Computed values

GGA-PBE predicts that NiCuV₆ (#200) has a lowest optical phonon frequency at Γ (imaginary shown as negative) of 146.8 cm⁻¹.
HSE06@PBE gives ordered Sn₀.₀₆₂₅Ge₀.₀₆₂₅Si₀.₈₇₅ (#111) (+0.8% biaxial strain in the (001) plane) a computed minimum vertical band gap of 0.833 eV.
GGA-PBEsol gives MnCoPd2 (Pmmm) a density of states N(E) averaged over approximately EF ± 0.4 eV of 1.050 states/eV per atom and a largest single-site spin moment (m_max) of 3.553 μ_B.
GGA-PBEsol gives InCuGdO₄ (#107) (at 4 GPa) a computed bandgap energy of 0.0 eV.
WC gives Cs2NaScF6 (Fm-3m) (on the lattice of Cs2NaMnF6) a computed minimum vertical band gap of 7.033 eV.
MACE-MPA-0 (machine-learned potential) predicts that TiY₃O₆ (#189) (+2% biaxial strain in the (0001) plane, other dimensions held) has a strain energy per atom of 7.553 meV/atom and an average in-plane normal stress (+ tensile, − compressive) of 3.359 GPa.
SevenNet-0 (machine-learned potential) predicts that ZnAl2O4 spinel (Fd-3m) has a longitudinal sound velocity vl (polycrystalline) of 8.285 km/s, a polycrystalline transverse sound velocity of 4.486 km/s and a Debye temperature from elastic constants of 697.2 K.
LDA predicts that NbSi₂C₃ (#44) has a density of states N(E) averaged over approximately EF ± 0.2 eV of 0.411 states/eV per atom.
GGA-PBEsol predicts that Fe₃TeO₆ (#146) has an E_form of -1.1 eV per atom.
SevenNet-l3i5 (machine-learned potential) predicts that SnRuCa₂O₆ (#123) has an average volume per atom of 13 Å^3/atom.
PET-MAD-S 1.6 (machine-learned potential) predicts that rhombohedral perovskite RbGeI₃ has an average volume per atom of 44 Å^3/atom. As measured, RbGeI3 (Pm-3m) has a volume of 43.07 Å³/atom (diffraction).
GFN1-xTB (tight binding) gives Nb2WMoSe8 (Imm2) an average volume per atom of 19 Å^3/atom.